PtSnWSe₆ [P3m1, No. 156], pressure: 2 GPa | PBEsol | calculated band-gap energy 0.00 eV
indium(III) antimonide | PBEsol | cell volume per atom 34.7 Å³/atom; vs observed: volume 33.85 Å³/atom (diffraction)
wurtzite gallium(III) phosphide, ε_[11̄00] = +1.5%, uniaxial | GFN1-xTB (tight binding) | E_strain 1.621 meV atom⁻¹ | uniaxial normal stress (compression negative) 1.553 GPa
Sc₂GaN₃ [P4/mmm, No. 123], using the Sc₂AlN₃ cell parameters | PET-MAD-S 1.6 (machine-learned potential) | bulk modulus B 240 GPa
PbSn₃S₄ [R3̄m, No. 166], pressure: 1.5 GPa | r2SCAN (remark: doubtful: so small a gap may close between the k-points) | calculated band-gap energy 0.02 eV
ordered InP₀.₅As₀.₂₅Sb₀.₂₅ [Cm, No. 8] | MACE-MPA-0 (machine-learned potential) | bulk modulus B 54 GPa
GaAl₂P₃ [Imm2, No. 44] | PBE | calculated band-gap energy 1.65 eV
Hg₃SSeTe [P3m1, No. 156] | r2SCAN (remark: without LO-TO splitting) | ω_max(Γ) 260 cm-1
GeHfO₄ [F4̄3m, No. 216] | PBE | formation enthalpy -2.45 eV atom⁻¹
ordered PbS₀.₂₅Se₀.₅Te₀.₂₅ [Pmm2, No. 25] | rev-vdW-DF2 | cell volume per atom 30.2 Å³/atom
wurtzite boron nitride, (0001) plane strained biaxially by -1.5% | PBEsol | total (electronic + ionic) dielectric constant 6.6; vs observed: unstrained BN (cubic): static permittivity 7.1 (polycrystal, 298 K, hot-pressed compact of crystallites, infrared reflectivity oscillator analysis)
Zr₃Al₃C₅ [P6₃/mmc, No. 194], (101̄0) plane strained biaxially by -3% | PBEsol | electronic DOS in a window of about ±0.4 eV centered on the Fermi energy 0.096 states/eV per atom | E_strain 32.59 meV atom⁻¹ | average in-plane normal stress (+ tensile, − compressive) -14.83 GPa
Ba₂SrHf₃O₉ [Cmmm, No. 65] | r2SCAN | conduction-band effective mass 0.49 m₀
ZrSeTe [P3m1, No. 156] | PET-MAD-S 1.6 (machine-learned potential) (remark: doubtful: it includes the strain energy of another functional's geometry) | formation enthalpy -1.30 eV atom⁻¹
W₃S₅Se, two-dimensional crystal, uniaxially strained by +1.5% along a shortest lattice vector | PBE | reciprocal of the direction-averaged inverse hole effective mass 2.207 m₀
pyrite-type magnesium ditelluride [Pa3̄, No. 205], (111) plane strained biaxially by -0.75% | PBE | a 7.082 Å | mass density 5.227 g/cm^3 | mean nearest-neighbor separation 2.844 Å | d_min(Te–first shell) 2.787 Å | longest Te–X distance (X = first-shell neighbor) 2.967 Å | ε_zz (z normal to the (111) plane) 0.491 %; vs observed: unstrained MgTe2 (Pa-3): a = 7.025 Å (diffraction)
AuCNS [P6₃mc, No. 186] | r2SCAN | cell volume per atom 21.1 Å³/atom
ordered Na₀.₅Li₂.₅P [P3m1, No. 156], (0001) plane strained biaxially by +1% | PBEsol (remark: without LO-TO splitting) | ω_max(Γ) 455 cm-1
orthorhombic platinum silicide, (100) plane strained biaxially by +1% | PBEsol | longest Pt–X distance (X = first-shell neighbor) 2.935 Å | ε_zz (z normal to the (100) plane) -0.941 %
Sr₂TiTaO₆ [P4/mmm, No. 123] | PBEsol | electronic DOS in a window of about ±0.2 eV centered on the Fermi energy 0.201 states/eV per atom
TiWO₅ [Pmn2₁, No. 31], (010) plane strained biaxially by -1% | PBEsol | a 3.737 Å | b lattice parameter 3.883 Å | cell parameter along the c axis 12.39 Å | mass density 5.759 g/cm^3 | mean nearest-neighbor separation 1.792 Å | d_min(W–first shell) 1.750 Å
AgSn₂ [Fm3̄m, No. 225] | LDA | bulk modulus B 74 GPa
GaIn₅N₆ [P3m1, No. 156], ε_[0001] = +1.2%, uniaxial | PBEsol | cell volume per atom 14.9 Å³/atom
In₂GaP₃ [Imm2, No. 44], sheared by +4.5% between the [010] and [001] axes | MACE-MPA-0 (machine-learned potential) (remark: without LO-TO splitting) | ω_max(Γ) 335 cm-1